[r2SCAN+D3(BJ)] HfSSe (P2): formation energy per atom = -1.34 eV atom⁻¹
[RPA@r2SCAN] CS2 (Cmce): formation energy per atom = 0.17 eV atom⁻¹
[r2SCAN] C1 Ge1 Y2 (P6₃/mmc, No. 194): formation energy per atom = -0.63 eV atom⁻¹
[r2SCAN-L] S1 Zr2 (P6₃/mmc, No. 194): formation energy per atom = -1.18 eV atom⁻¹
[MACE-MPA-0 (machine-learned potential)] O4 Pb3 Zn1 (Amm2, No. 38): formation energy per atom = -1.11 eV atom⁻¹
[TM] Nb1 Sn2 (Fddd, No. 70) (remark: doubtful: it includes the strain energy of another functional's geometry): formation energy per atom = -0.30 eV atom⁻¹
[optB88-vdW] C₂₃H₁₂F₃NO₆S₄ (P1̄, No. 2) (remark: doubtful: it includes the strain energy of another functional's geometry): formation energy per atom = -0.36 eV atom⁻¹
[PBEsol] As1 In3 N1 Sb1 (Cm, No. 8), Cm ordering, 56% unlike pairs: formation energy per atom = 0.12 eV atom⁻¹
[HSE06] Ag6 Al1 Ga1 Mg8 (I4/mmm, No. 139): formation energy per atom = -0.18 eV atom⁻¹
[SCAN] Ca2 Ge1 O4 (Ama2, No. 40) (remark: doubtful: it includes the strain energy of another functional's geometry): formation energy per atom = -2.74 eV atom⁻¹
[PBEsol] full-Heusler MnCo₂Si: formation energy per atom = -0.49 eV atom⁻¹ [experiment: formation enthalpy = -169.6 kJ/mol (powder, 298 K, high-temperature direct synthesis calorimetry)]
[PBEsol] Hf2 Mg1 N1 (R3m, No. 160): formation energy per atom = -0.96 eV atom⁻¹
[PBEsol] Cd3 Hg1 S2 Te2 (Pm, No. 6): formation energy per atom = -0.38 eV atom⁻¹
[MS-PBEl] Hf1 Ir1 Si5 (P4/mmm, No. 123) (remark: doubtful: it includes the strain energy of another functional's geometry): formation energy per atom = 0.03 eV atom⁻¹
[PBEsol] AuIn3P2Te2 (P-4m2): formation energy per atom = -0.16 eV atom⁻¹
[LDA] Ag2 Al1 Li1 Sc4 (R3̄m, No. 166) (remark: doubtful: it includes the strain energy of another functional's geometry): formation energy per atom = -0.22 eV atom⁻¹
[r2SCAN] La2 Mg2 P1 Sb2 (I4/mmm, No. 139): formation energy per atom = -1.06 eV atom⁻¹
[r2SCAN+SOC] Ag6 Ca1 Sn2 (P4/mmm, No. 123): formation energy per atom = -0.14 eV atom⁻¹
[PET-MAD-S 1.6 (machine-learned potential)] AuTlTe2 (I-42d): formation energy per atom = -0.12 eV atom⁻¹
[PET-MAD-S 1.6 (machine-learned potential)] SnTe (P63/mmc): formation energy per atom = -0.23 eV atom⁻¹ [experiment: SnTe (Fm-3m): formation enthalpy = -61.9 kJ/mol (298.15 K)]
[SCAN+rVV10] GaSbAl4N2P4 (Cm) (remark: doubtful: it includes the strain energy of another functional's geometry): formation energy per atom = -0.56 eV atom⁻¹
[LDA] Ru1 Ta2 W2 (I4/mmm, No. 139): formation energy per atom = -0.18 eV atom⁻¹
[r2SCAN+D3(BJ)] Pd1 Pt5 Te12 (C2/m, No. 12): formation energy per atom = -0.41 eV atom⁻¹
[HSE06] HfPd2CoSi4 (Pm) (remark: doubtful: it includes the strain energy of another functional's geometry): formation energy per atom = -0.47 eV atom⁻¹